Simulation summary

Calculations on CuNBr (space group P-3m1) with BSE on r2SCAN yield a linear dichroism of the N K edge of 16.314 Mb and a depth of the N K edge's first peak under the conduction band by the Bethe-Salpeter equation of 4.3 eV.

With r²SCAN, we obtain for CrB-type CaSi (space group Cmcm) a resistivity at 300 K of 36.9 μΩ cm. Experiment gives CaSi (Cmcm) a resistivity of 61.8 μΩ cm (CrB type, 300 K, four-point van der Pauw).

Calculations on RuBi4Br2 (space group C2/m) with r2SCAN+rVV10 yield a holes' distance to the next band at their edge of 0.75 eV, an electrons' least distance to the next band, among the states near their edge of 0.28 eV, a holes' least distance to the next band, among the states near their edge of 0.21 eV and a mean electron mass within the layers of 0.84 mₑ.

Calculations on tetragonal Ca3Hg2 (space group #127) with r²SCAN yield a least plasma energy over polarisations of 3.90 eV, a share of sunlight that a flat surface absorbs of 26 %, a plasmonic quality −ε1/ε2 at 300 nm of 0.00, a reflectance at 300 nm of 14 %, a transmittance of daylight through a film 10 nm thick of 46 % and a contrast of the reflectance between polarisations at 300 nm of 3 points.

Calculations on CuAu-type ZrHg with linear response in PBEsol yield an electron-phonon coupling λ of 0.48.

With DFT-LDA, we obtain for rhombohedral Ba2Mg17 (space group #166) (compare: elements) a volume in LDA of 25.01 Å³ per atom and a formation energy in LDA of -0.071 eV per atom.

With r²SCAN, we obtain for rhombohedral Ca2PF (space group #166) an energy of formation of -2.22 eV per atom.

Calculations on orthorhombic SrAl2Si (space group #63) with r2SCAN+rVV10 yield a net moment of 0.00 μB per atom.

With r2SCAN+rVV10, we obtain for monoclinic CuZnSn3P5 (space group #4) an energy of formation of -0.16 eV per atom.

With r2SCAN, static, by perturbation theory, we obtain for Zn4B6O13 (space group I-43m) a powder-averaged static d of 0.74 pm/V and a largest static d for like polarisations of 1.01 pm/V.

With r2SCAN+rVV10, we obtain for CsRbLi6S4 (space group Cm) a net moment of 0.00 μB per atom.

With HSE, we obtain for triclinic AgAu3O6 (space group #1) a theoretical least direct gap of 2.18 eV and a theoretical band gap with spin-orbit coupling of 1.80 eV.

With anisotropic Eliashberg theory in PBEsol, we obtain for Ra3Pd2AgHg3 (space group P-62m) a superconducting temperature by anisotropic Eliashberg theory of 0.3 K.

With r²SCAN, we obtain for monoclinic LiF2 (space group #12) an electronic permittivity of 2.28.

With r²SCAN, we obtain for tetragonal Cu7Sb (space group #139) an energy of formation of 0.07 eV per atom.

With r²SCAN, we obtain for Ba2PdTiO6 (space group Fm-3m) a volume of 12.8 Å³ per atom.